Simulation summary

| Crystal | Symmetry | Case | Functional | Result | measured |
|---|---|---|---|---|---|
| Au<sub>2</sub>MgGd<sub>2</sub> | P4/mbm, #127 | - | r2SCAN meta-GGA | modulus of rigidity 26 GPa; Young's modulus E 69 GPa | - |
| Sr2ReTcO6 | P21/c | - | r2SCAN meta-GGA | volume per atom 12.4 A^3/atom | - |
| Be<sub>2</sub>LiO<sub>2</sub>F | Cmc2<sub>1</sub>, #36 | - | HSE06 hybrid DFT | E<sub>form</sub> -2.84 eV atom⁻¹ | - |
| FeZn<sub>2</sub>O<sub>3</sub> | P2<sub>1</sub>, #4 | - | r2SCAN+U | theoretical minimum direct energy gap 0.21 eV | - |
| AlPdMn | P6<sub>3</sub>/mmc, #194 | - | r2SCAN meta-GGA | ρ 7.04 g/cc; signed distance to the hull of all other phases (positive above) 8 meV/atom; cohesive energy (E<sub>coh</sub>) 4.25 eV atom⁻¹; density of states at the Fermi level 0.33 per eV per atom | - |
| PbVO3 | P4/nmm | - | r2SCAN meta-GGA | volume per atom 15.2 A^3/atom | PbVO3 (P4mm): volume 13.53 Å³/atom (300 K, diffraction) |
| FeGe3O7(OH) | Pm | - | r2SCAN meta-GGA | E<sub>form</sub> -1.67 eV atom⁻¹ | - |
| Fe<sub>4</sub>ThP<sub>12</sub> | Im-3, #204 | gap: HSE06, wavelength: 589, thickness: 500 | an independent-particle absorption spectrum (r2SCAN, shifted to HSE06's gap) | theoretical absorption onset offset E<sub>onset</sub> − E<sub>g</sub> 1.00 eV; difference in optical absorption threshold between polarizations 0.00 eV; α(589 nm) 1.61 per μm; maximum theoretical power conversion efficiency (PCE) of a solar absorber layer 500 nm thick 10.2 % | - |
| Cr<sub>2</sub>AuLiO<sub>4</sub> | P-3m1, #164 | - | r2SCAN+U | volume per atom 10.3 A^3/atom | - |
| Li4H(NH2)3 | P1 | - | HSE06 hybrid DFT | total magnetic moment per atom 0.00 Bohr magnetons per atom | - |
| TiNb3 | P4/mmm | no spin | GGA-PBE | volume per atom 17.9 A^3/atom | - |
| Ti<sub>3</sub>RbO<sub>5</sub>N | Immm, #71 | - | r2SCAN+rVV10 | modulus of rigidity 38 GPa; Young's modulus E 98 GPa | - |
| NbNS | P3m1, #156 | - | HSE06 hybrid DFT | theoretical bandgap energy 1.48 eV | - |
| TiCa<sub>2</sub>O<sub>4</sub> | P2<sub>1</sub>, #4 | - | r2SCAN meta-GGA | volume per atom 15.7 A^3/atom | - |
| Ti<sub>3</sub>CeN<sub>5</sub> | Cmcm, #63 | - | GGA-PBE | E<sub>form</sub> -1.50 eV atom⁻¹ | - |
| BiAgS<sub>2</sub> | P-3m1, #164 | - | r2SCAN+D4 | signed distance to the hull of all other phases (positive above) 41 meV/atom | - |
| Hf4Ta2N5 | R-3m | - | r2SCAN meta-GGA | bulk modulus K 284 GPa | - |
| Nb<sub>5</sub>Si<sub>3</sub>C | P6<sub>3</sub>/mcm, #193 | - | r2SCAN meta-GGA | volume per atom 14.7 A^3/atom | - |
| GaNaCs<sub>2</sub>F<sub>6</sub> | Fm-3m, #225 | - | PBEsol, Reuss's bound at 300 K | PBEsol Reuss bulk modulus K<sub>R</sub> at 300 K 34 GPa | - |
| Ni<sub>3</sub>Co<sub>2</sub>Th | P6/mmm, #191 | double counting: fixed, kelvin: 600 | PBEsol+DMFT at 600 K with a fixed double counting | spectral weight on magnetic ions normalised to the total at the poorer edge of the DMFT energy gap, assigned 0 if there is no gap or a broad band sets it 0.0 % | - |
| Fe<sub>2</sub>BaSe<sub>2</sub>S<sub>2</sub> | Cm, #8 | - | r2SCAN linear response, Monte Carlo | linear-response Néel temperature T<sub>N</sub> 403 K | - |
| Cu<sub>2</sub>TeS<sub>3</sub> | Cc, #9 | - | GGA-PBE | total magnetic moment per atom 0.00 Bohr magnetons per atom | - |
| NaIn4Br5 | Immm | - | r2SCAN+rVV10 | ρ 4.81 g/cc; signed distance to the hull of all other phases (positive above) 18 meV/atom; cohesive energy (E<sub>coh</sub>) 2.85 eV atom⁻¹ | - |
| Os<sub>2</sub>USi<sub>2</sub> | I4/mmm, #139 | NM calculation | r2SCAN meta-GGA | modulus of rigidity 105 GPa; Young's modulus E 271 GPa | - |